First-principles data

LaCoSi (space group P4/nmm)
functional: CHGNet 0.3.0 (machine-learned potential)
volume: 20.0 Å³/atom

C10H6Cl2N2S2 (space group P-1), at 4 GPa
functional: r²SCAN+D3(BJ)-ATM
volume: 10.4 Å³/atom
experiment: C10H6Cl2N2S2 (P-1) at ambient pressure: volume = 12.72 Å³/atom (153 K, diffraction)

Ba4SiF4 (space group C2/m)
functional: DFT (PBEsol)
volume: 27.9 Å³/atom

theta-Al2O3, +3.6% strain applied along the [100] axis
functional: DFT (r2SCAN)
volume: 9.5 Å³/atom
experiment: unstrained Al2O3 (C2/m): volume = 9.37 Å³/atom (diffraction)